Calculated properties

[SevenNet-0 (machine-learned potential)] In3Al2BAs6 (Cm, no. 8) (remark: without LO-TO splitting): highest optical phonon frequency at Γ = 551 1/cm
[DFT-LDA] ZrMoN2 (P-3m1) (remark: without LO-TO splitting): highest optical phonon frequency at Γ = 591 1/cm
[PET-MAD-S 1.6 (machine-learned potential)] La5Sb3 (P6_3/mcm, no. 193), at the lattice parameters of La5Pb3 (remark: without LO-TO splitting): highest optical phonon frequency at Γ = 125 1/cm
[MACE-MPA-0 (machine-learned potential)] NbMo (Cmmm, no. 65) (remark: without LO-TO splitting): highest optical phonon frequency at Γ = 226 1/cm
[GGA-PBE] ordered TiSi0.5Ge0.5 (C2/m, no. 12), +2.4% biaxial strain parallel to (001), zero out-of-plane strain (remark: without LO-TO splitting): highest optical phonon frequency at Γ = 341 1/cm
[Tersoff (force field)] SiGe (R-3m), -2% uniaxial strain along [11-20] (remark: without LO-TO splitting): highest optical phonon frequency at Γ = 505 1/cm; vs experiment: Si0.5Ge0.5 (diamond-type random alloy, Fd-3m): highest zone-centre phonon 490 cm⁻¹ (film, 300 K, Raman scattering)
[GGA-PBE] hexagonal perovskite CsMgCl3, -4.5% biaxial strain parallel to (0001), zero out-of-plane strain (remark: without LO-TO splitting): highest optical phonon frequency at Γ = 373 1/cm
[MACE-MPA-0 (machine-learned potential)] Zn3SeTe2 (Imm2, no. 44) (remark: without LO-TO splitting): highest optical phonon frequency at Γ = 197 1/cm
[MACE-MPA-0 (machine-learned potential)] Tl3Cl2Br (P-6m2, no. 187) (remark: without LO-TO splitting): highest optical phonon frequency at Γ = 180 1/cm
[GGA-PBEsol] Zr2Ta5C7 (C2/m) (remark: without LO-TO splitting): highest optical phonon frequency at Γ = 668 1/cm
[PET-OMAD-S (machine-learned potential)] HgCd3Zn3Se7 (R3m) (remark: without LO-TO splitting): highest optical phonon frequency at Γ = 228 1/cm
[SevenNet-0 (machine-learned potential)] Ga2Al3As5 (R3m) (remark: without LO-TO splitting): highest optical phonon frequency at Γ = 308 1/cm
[r²SCAN] KNi2Se2 (I4/mmm), +2% biaxial strain in the (001) plane (remark: without LO-TO splitting): highest optical phonon frequency at Γ = 220 1/cm
[PET-MAD-S 1.6 (machine-learned potential)] BAl2N3 (Immm, no. 71) (remark: without LO-TO splitting): highest optical phonon frequency at Γ = 868 1/cm
[GGA-PBEsol] PbS, sheet, at the lattice parameters of PbSe (remark: without LO-TO splitting): highest optical phonon frequency at Γ = 284 1/cm
[GGA-PBEsol] IrAl2 (I4/mmm, no. 139) (remark: without LO-TO splitting): highest optical phonon frequency at Γ = 449 1/cm
[SevenNet-0 (machine-learned potential)] MgTiO3 (R-3c, no. 167) (remark: without LO-TO splitting): highest optical phonon frequency at Γ = 748 1/cm; vs experiment: MgTiO3 (R-3): highest zone-centre phonon 714 cm⁻¹ (powder, 293 K, Raman spectroscopy)
[MACE-MPA-0 (machine-learned potential)] GeSSe, sheet, +3% biaxial strain in its plane (remark: without LO-TO splitting): highest optical phonon frequency at Γ = 286 1/cm
[GGA-PBEsol] NaCl-type GdN (remark: without LO-TO splitting): highest optical phonon frequency at Γ = 157 1/cm
[MACE-MPA-0 (machine-learned potential)] Ta3Nb4VC4 (P3m1, no. 156) (remark: without LO-TO splitting): highest optical phonon frequency at Γ = 607 1/cm
[GFN1-xTB (tight binding)] CuPt-ordered GaP0.5As0.5 (R3m, no. 160), +1.5% uniaxial deformation along [11-20] (remark: without LO-TO splitting): highest optical phonon frequency at Γ = 303 1/cm
[GGA-PBEsol] BaB6 (Pm-3m, no. 221), biaxially strained by -2.4% in the (110) plane (remark: doubtful; without LO-TO splitting): highest optical phonon frequency at Γ = 1204 1/cm
[PET-OMAD-S (machine-learned potential)] ordered Sn0.25Si1.25Ge0.5C (P3m1, no. 156) (remark: without LO-TO splitting): highest optical phonon frequency at Γ = 794 1/cm
[optB88-vdW] 1T-HfSe2 (P-3m1) (remark: without LO-TO splitting): highest optical phonon frequency at Γ = 216 1/cm